r2SCAN + dilute-defect thermodynamics run on Hf2Si in I4/mcm, Si-site vacancy (V_Si) (remark: not checked against measurements) finished: low-temperature effective formation energy at exact stoichiometry = 2.70 eV
PBEsol ΔSCF on r2SCAN+rVV10 geometries run on clean NiAl(110) surface, O atom (bonded to N, and to Al of the surface) of intact adsorbed NO, 1.08 nm⁻² coverage (remark: its lab check passed, but had no case like this) finished: O 1s BE (vs. EF, one-point calibration to experiment) = 530.82 eV
HSE06 on r2SCAN+rVV10 geometries run on SnPbO3 in R3c finished: calculated bandgap energy = 2.86 eV [experiment: SnPbO3 (Fd-3m): band gap = 2.8 eV (powder, UV-vis diffuse reflectance)]
rev-vdW-DF2//r2SCAN+rVV10 run on rearranged form of amorphous Al2O3 with OH, after adsorbing 3.6 HF per nm², removal of one surface atom as AlF3(g), 1.11 nm² cell (remark: not checked against measurements; a rebuilt layer, which a real surface needn't reach; an upper bound; one patch of a glass that a learned potential made) finished: energy cost of removal at the easiest site found, with any ligands abstracted from the surface = 5.20 eV
harmonic transition-state theory on RPBE//rev-vdW-DF2 run on reaction Cu(acac)2* + H* → Cu(acac)* + Hacac* on Al-terminated θ-CuAl2(001), Hacac: acetylacetone (enol), acac: acetylacetonate (remark: a bond is so stretched that an adsorbate may be little more than its pieces; the barrier may be far too high, as the path may not begin at the reactant's lowest pose) finished: log₁₀(k1/s⁻¹), forward step, per site with θ = 1 for each adsorbed reactant, T = 200 °C = -8.0, log₁₀(k1/s⁻¹), forward step, per site with θ = 1 for each adsorbed reactant, T = 300 °C = -4.3, log₁₀(k1/s⁻¹), forward step, per site with θ = 1 for each adsorbed reactant, T = 400 °C = -1.6
r2SCAN-D4//ωB97X-D3(BJ) run on the gas-phase ligand exchange Co(CH2CHCH2)(CO)3 + SiH2Cl2 → CoCl(CO)3 + SiH2ClCH2CHCH2 (remark: not checked against measurements) finished: enthalpic barrier at 298 K from infinitely separated reactants along the triplet reaction path = 177.2 kJ/mol
RPBE run on Ru monomer on Ta(100) (remark: the same calculation in r2SCAN+rVV10 missed its lab check on barriers) finished: Ed (hopping, easiest direction) = 1.869 eV, exchange diffusion barrier with a surface atom = 2.223 eV
r2SCAN+rVV10 run on amorphous WO3 with 4.1 OH/nm² (model of the native oxide on W), reaction HfCp2Cl2 → Hf(C5H5)2Cl* + Cl* (HfCp2Cl2 = dichlorobis(cyclopentadienyl)hafnium), 1.46 nm² supercell (remark: one patch of a glass that a learned potential made) finished: Hf-O distance of the bond formed in the reaction, in the product geometry = 2.06 Å, Cl-W distance of the bond formed in the reaction, in the product geometry = 2.41 Å
r2SCAN+rVV10 run on defective α-AlF3(01-12) surface with one AlF3 added as an ad-unit, ligand transfer F* + HCl → Cl* + HF, which hands Cl to the added Al atom (originally bonded to 5 F), 1.92 nm² surface cell finished: zero-point energy contribution to the activation energy from the adsorbed state = -0.05 eV, ZPE correction to ETS (referenced to separated reactants) = 0.00 eV, zero-point energy contribution to the adsorption energy prior to reaction = 0.05 eV, zero-point contribution to the reaction energy with reactants and products both at infinite separation = 0.04 eV
PBEsol ΔSCF on r2SCAN geometries run on Ge-I, substitutional Be impurity (Be_Ge), at the measured lattice, charge -2, atom: Ge with 1 Be at 2.24 Å and 3 Ge at 2.46 Å, 2.2 Å from the defect (remark: such values missed their lab check; one k-point can split like atoms by about 0.3 eV) finished: Ge 2p BE shift vs. pristine crystal = -0.81 eV
PBEsol (partly with r2SCAN force constants) + T-matrix and Boltzmann transport run on 4H-SiC in P63mc, W on Si's site, 4H polytype, quasi-cubic (k) Si site, charge +2, no free-carrier scattering, 1e20 defects/cm³ (remark: the same calculation in r2SCAN missed its lab check on dopants that give free carriers; the defect's scattering is probably a little low; from a small supercell, whose images affect the defect strongly) finished: average inverse relaxation time for phonon-defect scattering at 2 THz (force-constant change ΔK only) = 0.25 ns⁻¹, average inverse relaxation time for phonon-defect scattering at 3 THz (force-constant change ΔK only) = 1.3 ns⁻¹, average inverse relaxation time for phonon-defect scattering at 4 THz (force-constant change ΔK only) = 4.3 ns⁻¹, average inverse relaxation time for phonon-defect scattering at 6 THz (force-constant change ΔK only) = 26 ns⁻¹, average inverse relaxation time for phonon-defect scattering at 8 THz (force-constant change ΔK only) = 66 ns⁻¹, average inverse relaxation time for phonon-defect scattering at 12 THz (force-constant change ΔK only) = 47 ns⁻¹
optB88-vdW//r2SCAN+rVV10 run on W (110), bare, reaction Mo(C6H6)2 → C12H11Mo* + H* (by C-H scission) at a full inhibitor layer of butanethiol (bound by BuSH → C4H9* + S* + ½ H2; 2.7 per nm²), less one molecule per cell,, 1.48 nm² supercell (remark: not checked against measurements; a spectator ligand has slipped on or left its metal; a structure isn't fully relaxed; other bonds change too; the inhibitors move aside, over an unknown barrier) finished: ΔE_rxn (separated reactants → adsorbed products) = -2.72 eV